{"formula": "silver orthothiophosphate (10-1) surface", "sg": "Cm", "xc": "r2SCAN+rVV10", "γ_surf [J m⁻²]": 0.48}
{"formula": "Al3Ga5Zn4O16 (10-14) surface", "sg": "R3m", "xc": "r2SCAN", "γ_surf [J m⁻²]": 1.41}
{"formula": "germanium monophosphide", "sg": "R3m", "xc": "r2SCAN", "atomic volume [Å^3/atom]": 22.9, "experiment": "GeP (C2/m): volume = 20.75 Å³/atom (90 K, diffraction)"}
{"formula": "PtCrNbO6", "sg": "P312", "xc": "r2SCAN", "G [GPa]": 118, "Young's modulus E [GPa]": 307}